crystal & space group & case & functional & remark & result & experiment \\
\hline
tetragonal MoBaO₄ & - & - & LAK & doubtful: it includes the strain energy of another functional's geometry & ΔEf -2.89 eV/atom & formation enthalpy = -1550 kJ/mol (scheelite, tetragonal, powder, 298.15 K, solution calorimetry) \\
ZrMg₂SiO₆ & R3 & - & AM05 & - & V/N 10.1 Å³ per atom & - \\
MnAgI₄ & C2 & - & MACE-MPA-0 (machine-learned potential) & not the ground state & ΔEf -0.47 eV/atom & - \\
Sn₃Hg₃Se₄Te₂ & C2/m & - & PET-OMAD-S (machine-learned potential) & - & V/N 25.9 Å³ per atom & - \\
Cs₃H₂F & P-3m1 & - & GW (G₀W₀@PBEsol) & - & theoretical smallest valence-to-conduction band gap at the same k-point 5.042 eV; median of the energy distribution of optical transitions 13.26 eV & - \\
Cu2MoCl6 & R-3 & +1.5% biaxial strain in the (0001) plane, other dimensions held & r2SCAN+D3(BJ) & - & electronic density of states near the Fermi level (within about 0.2 eV) 0.515 states/eV per atom; spin polarization near the Fermi level 99.95 %; maximum spin magnetic moment on a single atom 2.046 μB; energy relative to the unstrained structure 1.545 meV per atom; average in-plane normal stress (+ tensile, − compressive) 0.965 GPa & - \\
InGaTe2 & I4/mcm & - & GGA-PBEsol & - & unit cell dimension a 8.237 angstrom; c-axis length 6.694 angstrom; calculated density 6.430 g/cm^3; average nearest-neighbor distance 2.831 angstrom & - \\
Al₄In₂N₃P₃ & P3m1 & constrained to the In₂Al₄N₃As₃ lattice & GGA-PBEsol & - & theoretical band gap 0.00 eV & - \\
Ni₂Co₆Ru & Immm & - & MACE-MPA-0 (machine-learned potential) & - & ΔEf 0.08 eV/atom & - \\
Yb₄SiSe₃ & P2/c & - & PET-OMat-S (machine-learned potential) & - & ΔEf -1.51 eV/atom & - \\
CuAgPdS₄ & Imma & pressurized to 6 GPa & PBEsol+DMFT & - & highest long-lived on-site d-electron moment in the paramagnetic (PM) phase 0.042 μB; maximum short-time (τ = 0) d-shell moment 1.004 μB; effective mass enhancement 1.024 & - \\
ZnMg₅S₂Te₄ & P3m1 & - & GGA-PBEsol & - & bulk modulus B0 43 GPa & - \\
LaLu2O4 & Cmcm & - & SevenNet-0 (machine-learned potential) & - & lowest ω_opt(Γ) (< 0 if imaginary) -45.42 1/cm & - \\
cubic MoC & - & - & OFR2 & - & V/N 10.3 Å³ per atom & - \\
CdMgGe₂As₄ & C2 & C2 ordered phase & optB88-vdW & doubtful: it includes the strain energy of another functional's geometry & configurational energy (I-4 ordering taken as zero) 0.167 meV per atom & - \\
MgSc₂GeO₅ & P3m1 & - & r2SCAN+rVV10 & - & conduction-band effective mass 1.32 m_0 & - \\
Zn₂Cd₂Se₃Te & P3m1 & - & r²SCAN & - & optical absorption threshold at 10 per micron 2.901 eV; reflectance at 589 nm 22.97 %; real refractive index (589 nm) 2.824; imaginary refractive index (589 nm) 0.204; real refractive index (193 nm) 1.953; imaginary refractive index (193 nm) 1.875 & - \\
ZnCd₂MgSe₄ & P-42m & - & r²SCAN & - & stiffness matrix element C13 47.26 GPa; stiffness matrix element C33 68.07 GPa; stiffness matrix element C44 26.61 GPa; Poisson's ratio (Hill) 0.347; longitudinal sound speed in the polycrystalline material 4.002 km s⁻¹; isotropic aggregate VS 1.936 km s⁻¹ & - \\
GeTi2C2Sn & I-4m2 & - & r²SCAN & - & electronic density of states near the Fermi level (within about 0.2 eV) 0.689 states/eV per atom & - \\
MnCo₃Fe₄ & Pmmm & constrained to the Fe₄Pt₃Mn lattice & r²SCAN & - & total magnetic moment per atom 2.67 μ_B/atom & - \\
MgTa2O6 & P42/mnm & -4.5% biaxial strain in the (001) plane & TPSS & - & V/N 11.0 Å³ per atom & unstrained MgTa2O6 (P42/mnm): volume = 11.38 Å³/atom (diffraction) \\
C₈H₁₀Sb₂ & P2₁/c & - & HISS & - & theoretical band gap 0.35 eV & - \\
Ta4CoFe3 & P4/mmm & - & r²SCAN & - & stiffness matrix element C13 161.4 GPa; stiffness matrix element C33 321.9 GPa; stiffness matrix element C44 71.95 GPa; maximum spin magnetic moment on a single atom 1.630 μB; Poisson's ratio (Hill) 0.342; longitudinal sound speed in the polycrystalline material 4.806 km s⁻¹ & - \\
Ni10HgAu & C2/m & - & HSE06 & doubtful & V/N 12.6 Å³ per atom & - \\
B3N2As & R32 & -2.25% biaxial strain in the (0001) plane, other dimensions held & HSE06 & - & theoretical smallest valence-to-conduction band gap at the same k-point 2.384 eV & - \\
VHgS₂ & Pmc2₁ & ferromagnetic (100) planes stacked antiferromagnetically & r2SCAN+D3(BJ) & - & electronic density of states near the Fermi level (within about 0.4 eV) 0.348 states/eV per atom; maximum spin magnetic moment on a single atom 0.801 μB & - \\
palladosilicide (Pd₂Si) & - & uniaxial strain ∥ [11-20]: -0.75% & r²SCAN & - & V/N 14.1 Å³ per atom & unstrained Pd2Si (P-62m): volume = 13.94 Å³/atom (diffraction) \\
Al₅Cu₆Nb & Cmmm & - & PET-MAD-S 1.6 (machine-learned potential) & doubtful: it relaxed to a cell whose proportions differ from the given one's by over 8% & lowest ω_opt(Γ) (< 0 if imaginary) 74.81 1/cm & - \\
InTlP₂S₆ & P2₁ & - & GGA-PBEsol & - & V/N 25.1 Å³ per atom & - \\
V5Ru4Ni & P4/mmm & - & r²SCAN & - & reflectance at 589 nm 63.55 %; real refractive index (589 nm) 4.984; imaginary refractive index (589 nm) 4.346; real refractive index (193 nm) 0.781; imaginary refractive index (193 nm) 2.731 & - \\
InGaO3 & Cmc21 & - & HSE06+D3 & - & theoretical smallest valence-to-conduction band gap at the same k-point 3.537 eV & InGaO3 (β-Ga2O3 type, C2/m): band gap = 3.3 eV (approximate) \\
AgIn₂Sb & Amm2 & - & r²SCAN & - & V/N 28.6 Å³ per atom & - \\